crystal	space group	system	method	volume [Å³ per atom]	lab value
MoWSe4	P-6m2	+1.5% biaxial strain in the (0001) plane	DFT (LDA)	19.8	-
ZrN	F-43m	-	DFT-PBEsol	14.9	ZrN (Fm-3m): volume 11.99 Å³/atom (diffraction)
Ru2NbTi	P4/mmm	-	DFT-PBE	15.3	-
SrBa3O4	Pm-3m	+1.5% uniaxial strain along [001]	DFT-PBE	20.8	-
In2SeS	P-6m2	-2% biaxial strain in the (0001) plane	rev-vdW-DF2	27.6	-
germanane (GeH)	P-3m1	-	DFT (LDA)	15.9	-
AlScO3	Cm	-3.6% uniaxial strain along [001]	rigid-ion Morse (force field)	11.1	unstrained AlScO3 (Pnma): volume 9.30 Å³/atom (293 K, diffraction)
InGa3B2P6	P3m1	-	PET-OMAD-S (machine-learned potential)	17.8	-